First-principles data

rhombohedral alite (tricalcium silicate), -2.4% biaxial strain in the (10-10) plane; AM05; computed smallest direct gap: 3.377 eV
MgCd2Se2Te (Cm); GLLB-SC; computed smallest direct gap: 2.010 eV
RbCdP (P6_3/mmc); HSE06; computed smallest direct gap: 0.850 eV
LiScAuIn (F-43m); LDA; computed smallest direct gap: 1.071 eV
YLuV2O8 (I-4), on the lattice of LuInV2O8; HSE06; computed smallest direct gap: 4.465 eV
Na4H2O2BrCl (Pm), -3% uniaxial strain along [010]; HSE06; computed smallest direct gap: 4.685 eV; energy relative to the unstrained cell: 2.819 meV/atom; uniaxial stress, positive in tension: -1.880 GPa
Ag3AuSe2 (R32), +2% uniaxial strain along [11-20], other dimensions held; HSE06; computed smallest direct gap: 1.213 eV; energy relative to the unstrained cell: 1.686 meV/atom; uniaxial stress, positive in tension: 1.198 GPa [lab value: unstrained Ag3AuSe2 (I4132): band gap 0.9 eV (powder, diffuse reflectance)]
NaInSe2 (C2); r2SCAN; computed smallest direct gap: 1.475 eV
CaY4Se7 (Cm); HSE06; computed smallest direct gap: 2.011 eV
CsAgSeF6 (P312), on the lattice of CsKSeF6; LAK; computed smallest direct gap: 4.285 eV
Sr3Lu2O5Te (P4/mmm); HSE06; computed smallest direct gap: 3.253 eV; median energy of the optical transitions: 7.698 eV
CdAsSe3 (R-3), on the lattice of CdPSe3; mBEEF; computed smallest direct gap: 1.674 eV
K2Li2ThO4 (C2/m); HSE06; computed smallest direct gap: 4.543 eV
ZrAuIn (F-43m), -2.25% biaxial strain in the (111) plane, other dimensions held; r2SCAN; computed smallest direct gap: 0.691 eV
Ba3NiO4 (I4/mmm); r2SCAN+rVV10; computed smallest direct gap: 2.093 eV
Fr2CdH4 (I4/mmm), +5.4% shear strain between [001] and [110]; PBEsol; computed smallest direct gap: 1.581 eV
Be3Hg2Se3Te2 (Cm); HISS+SOC; computed smallest direct gap: 1.561 eV; hole mass (harmonic mean over directions): 0.475 m_e
rhodium tribromide (RhBr3) (C2/m), at 2 GPa; r2SCAN; computed smallest direct gap: 1.509 eV
Ga5AlP2As4 (R3), +1.2% uniaxial strain along [1-100]; GAM; computed smallest direct gap: 0.716 eV
monoclinic gallium(II) telluride (C2/m); rSCAN; computed smallest direct gap: 1.328 eV [lab value: band gap 1.66 eV (298 K)]
K3Ta2AsO9 (P-3m1); DSH+SOC; computed smallest direct gap: 5.576 eV
BaSr2CaSe4 (P2/m), -2% uniaxial strain along [100]; AM05; computed smallest direct gap: 1.914 eV
Cu2ZnGeTe3S (Cm), +3.6% uniaxial strain along [010]; HSE06; computed smallest direct gap: 0.548 eV
Hg2AgAlTe4 (I-42m); PBEsol+D3(BJ) (remark: doubtful: the gap is so narrow that the bands may be crossed or inverted); computed smallest direct gap: 0.097 eV
HgPb2Br4 (C2/m); DD-RSH-CAM; computed smallest direct gap: 2.590 eV
SnHfSi2O8 (Cmm2); HSE06; computed smallest direct gap: 4.675 eV; hole mass (harmonic mean over directions): 1.779 m_e; shear modulus (Hill average): 143.6 GPa; Young's modulus (Hill average): 360.9 GPa; Poisson's ratio (Hill average): 0.257; longitudinal speed of sound in a polycrystal: 8.081 km/s
Al5P3Sb2 (R3m), on the lattice of Ga5P3Sb2; r2SCAN+SOC; computed smallest direct gap: 0.697 eV
In7PAs6 (R3m); HSE06; computed smallest direct gap: 0.488 eV
BaSrAsI (R3m), +1.6% biaxial strain in the (11-20) plane, other dimensions held; LDA; computed smallest direct gap: 1.154 eV
CsKLi2O2 (Cm), on the lattice of CsKIn2O2; r2SCAN; computed smallest direct gap: 1.468 eV
Fr2SnCl4 (I4/mmm); HISS; computed smallest direct gap: 2.350 eV; hole mass (harmonic mean over directions): 0.230 m_e; shear modulus (Hill average): 7.22 GPa; Young's modulus (Hill average): 19.07 GPa; elastic constant C11: 39.13 GPa; elastic constant C12: 5.56 GPa
BeCu2SiS4 (I-42m), +2% biaxial strain in the (100) plane; HSE03; computed smallest direct gap: 2.554 eV